- Na2Ga2As2O (space group P-6m2, hexagonal): hybrid DFT (HSE06) calculated smallest valence-to-conduction band separation at the same k-point 1.60 eV
- Cu2UCl6 (space group P-62m): r²SCAN+rVV10 incompressibility 54 GPa
- Ba2ThO4 (space group I4/mmm): hybrid DFT (HSE06) calculated band gap 4.47 eV
- PaFe (space group Cmcm): DFT (r2SCAN) volume per atom 17.9 Å³/atom
- ZrIBr (space group P21/m, monoclinic): r²SCAN+rVV10 calculated band gap 0.27 eV
- Bi2S11 (space group Pmn21, orthorhombic): DFT (r2SCAN) first-step gravimetric O2 capacity 24.9 %
- YNiMn2O6 (space group Pc, monoclinic): DFT (r2SCAN) volume per atom 10.2 Å³/atom
- PbBiFeS4 (space group Imm2): DFT (r2SCAN) calculated band gap 0.88 eV
- PrIrSi (space group P213, cubic): DFT-PBE formation energy per atom -0.93 eV atom⁻¹
- BaSnS2 (space group P21/c, monoclinic): hybrid DFT (HSE06) calculated band gap 2.37 eV [experiment: band gap = 2.4 eV (monoclinic)]
- YAg2In (space group Fm-3m, cubic): DFT-PBE volume per atom 21.5 Å³/atom [experiment: volume = 20.66 Å³/atom (diffraction)]
- Lu3AgN (space group Pm-3m, cubic): DFT (r2SCAN) largest atom-resolved magnetic moment 0.11 μ_B, saturation magnetic polarisation Js 0.12 T, unsigned degree of spin polarisation at EF 60 %, energy of the lowest non-ferromagnetic order relative to the ferromagnetic state 19.1 meV per magnetic atom
- C15 ZrFe2 (space group Fd-3m, cubic): DFT (r2SCAN) largest atom-resolved magnetic moment 2.51 μ_B, saturation magnetic polarisation Js 0.93 T, unsigned degree of spin polarisation at EF 11 %, energy of the lowest non-ferromagnetic order relative to the ferromagnetic state 151 meV per magnetic atom [experiment: ordered moment = 1.56 μB (MgCu2 type, for Fe), saturation moment per atom = 1.07 μB (C15)]
- PbMgB2O5 (space group P-1, triclinic): DFT (r2SCAN) net magnetic moment μ 0.00 Bohr magnetons per atom
- Cs2At5Cl (space group P21/m, monoclinic): hybrid DFT (HSE06) calculated smallest valence-to-conduction band separation at the same k-point 2.31 eV
- RbOH (rubidium hydroxide) (space group Cmc21, orthorhombic): r²SCAN+D3 net magnetic moment μ 0.00 Bohr magnetons per atom
- EuYAl2O6 (space group Pmc21, orthorhombic): DFT (r2SCAN) volume per atom 10.3 Å³/atom
- Li3GaB2O6 (space group I-42d, tetragonal): DFT (r2SCAN) mass per unit volume 3.46 g/cm^3, decomposition energy (negative if stable) 57 meV atom⁻¹, cohesive energy (E_coh) 5.47 eV atom⁻¹
- AlSi2P5 (space group Cc, monoclinic): DFT (r2SCAN) volume per atom 16.9 Å³/atom
- ThCo3Cu2 (space group Amm2, orthorhombic): DFT (r2SCAN) mass per unit volume 10.16 g/cm^3, decomposition energy (negative if stable) 21 meV atom⁻¹, cohesive energy (E_coh) 4.73 eV atom⁻¹, density of states at the Fermi energy 0.72 per eV per atom
- frohbergite (iron ditelluride): r²SCAN+rVV10 formation energy per atom -0.10 eV atom⁻¹ [experiment: formation enthalpy = -17.2 kcal/mol (298 K)]
- LiOH (space group Cc): r²SCAN+rVV10 volume per atom 7.5 Å³/atom [experiment: LiOH (P4/nmm): volume = 9.08 Å³/atom (diffraction)]
- CsAg3S2 (space group P-3m1, trigonal): DD-r²SCANH with spin-orbit coupling bandgap difference (lowest direct − fundamental, DD-r2SCANH) 0.31 eV
- Zr2TiPb (space group P42/mmc, tetragonal): DFT-PBE volume per atom 21.7 Å³/atom